Simulation summary

kagome Sn2Fe3 by rev-vdW-DF2 -> length of lattice vector a 5.294 angstrom, cell length c 19.612 angstrom [experiment: a = 5.344, c = 19.845 Å (rhombohedral)]
AlO(OH) (space group Pmn21) by r²SCAN0 -> length of lattice vector a 2.812 angstrom, b-axis lattice constant 4.209 angstrom, cell length c 4.684 angstrom [experiment: a = 2.832, b = 4.224, c = 4.713 Å (diffraction, on the paper's own axes)]
FeLa4Sb2S10 (space group Pbcm) by r²SCAN+D3 -> length of lattice vector a 15.020 angstrom, b-axis lattice constant 7.618 angstrom, cell length c 13.259 angstrom [experiment: a = 15.066, b = 7.59, c = 13.341 Å (293 K, diffraction, on the paper's own axes)]
Rh3Th7 (space group P6_3mc) by vdW-DF3-opt2 -> length of lattice vector a 9.967 angstrom, cell length c 6.242 angstrom [experiment: a = 10.02 Å (D10_2)]
fluorite TbO2, 4f states included as valence states by revPBE -> length of lattice vector a 5.354 angstrom [experiment: a = 5.22 Å (fluorite type)]
eulytite (Bi4Si3O12) by BEEF-vdW -> length of lattice vector a 10.491 angstrom [experiment: a = 10.287 Å (diffraction)]
wurtzite MgTe by DFT-PBE -> length of lattice vector a 4.620 angstrom, cell length c 7.484 angstrom [experiment: a = 4.54, c = 7.395 Å]
L12 PtFe3 (space group Pm-3m) by r²SCAN+rVV10 -> length of lattice vector a 3.732 angstrom [experiment: a = 3.87 Å (diffraction)]
Al2Mo3O12 (space group P21/c) by r²SCAN+rVV10 -> length of lattice vector a 15.304 angstrom, b-axis lattice constant 8.938 angstrom, cell length c 15.250 angstrom, lattice parameter β 109.42 °
cubic SnCsCl3 (space group Pm-3m) by B3LYP -> length of lattice vector a 5.696 angstrom [experiment: a = 5.504 Å (diffraction)]
alpha-W2LuKO8 by r²SCAN+rVV10 -> length of lattice vector a 10.542 angstrom, b-axis lattice constant 10.196 angstrom, cell length c 7.450 angstrom, lattice parameter β 130.65 ° [experiment: a = 10.576, b = 10.214, c = 7.487 Å (single crystal, single-crystal X-ray diffraction, on the paper's own axes)]
NaCl-type LaSe by revPBE -> length of lattice vector a 6.144 angstrom [experiment: a = 6.067 Å (fcc)]
Magnéli phase W10O29 by optB86b-vdW -> length of lattice vector a 12.110 angstrom, b-axis lattice constant 3.796 angstrom, cell length c 23.759 angstrom, lattice parameter β 94.44 ° [experiment: a = 12.08, b = 3.782, c = 23.62 Å (polycrystal, powder X-ray diffraction, on the paper's own axes)]
chalcopyrite CuGaTe2 (space group I-42d) by vdW-DF-cx -> length of lattice vector a 6.018 angstrom, cell length c 12.010 angstrom [experiment: a = 6.019, c = 11.931 Å (polycrystal, 99% dense, powder XRD)]
Ba2B6O13H4 (space group P2_1) by BEEF-vdW -> length of lattice vector a 6.996 angstrom, b-axis lattice constant 8.820 angstrom, cell length c 8.621 angstrom, lattice parameter β 100.98 °
Hg3Bi2S2Cl8 (space group C2/m) by DFT-PBE -> length of lattice vector a 13.227 angstrom, b-axis lattice constant 7.586 angstrom, cell length c 9.584 angstrom, lattice parameter β 116.95 ° [experiment: a = 12.938, b = 7.383, c = 9.261 Å (on the paper's own axes)]
celestite (SrSO4) by DFT (LDA) -> length of lattice vector a 8.204 angstrom, b-axis lattice constant 5.233 angstrom, cell length c 6.747 angstrom [experiment: a = 8.371, b = 5.355, c = 6.87 Å (diffraction, on the paper's own axes)]
C15 ScAl2 (space group Fd-3m) by HSEsol -> length of lattice vector a 7.521 angstrom [experiment: a = 7.58 Å (Cu2Mg type)]
tetragonal MoSrO4 by DFT-r2SCAN -> length of lattice vector a 5.411 angstrom, cell length c 11.987 angstrom [experiment: a = 5.395, c = 12.026 Å (diffraction)]
cotunnite-type CaH2 (space group Pnma) by DFT-PBE -> length of lattice vector a 5.901 angstrom, b-axis lattice constant 3.571 angstrom, cell length c 6.766 angstrom [experiment: a = 5.97, b = 3.602, c = 6.834 Å (150 K, diffraction, on the paper's own axes)]
CoPS3 (space group C2/m) by DFT-r2SCAN -> length of lattice vector a 5.915 angstrom, b-axis lattice constant 10.226 angstrom, cell length c 6.870 angstrom, lattice parameter β 106.98 ° [experiment: a = 5.901 Å (on the paper's own axes)]
LaRhO3 (space group Pnma) by revTPSS -> length of lattice vector a 5.813 angstrom, b-axis lattice constant 7.898 angstrom, cell length c 5.445 angstrom [experiment: a = 3.94 Å (perovskite type, on the paper's own axes)]
orthorhombic AlSmO3 by revTPSS -> length of lattice vector a 5.288 angstrom, b-axis lattice constant 7.479 angstrom, cell length c 5.301 angstrom [experiment: a = 5.29, b = 7.474, c = 5.291 Å (diffraction, on the paper's own axes)]
NdTe2 (space group P4/nmm) by DFT-PBEsol -> length of lattice vector a 4.440 angstrom, cell length c 9.016 angstrom [experiment: a = 4.377, c = 9.06 Å (Cu2Sb type)]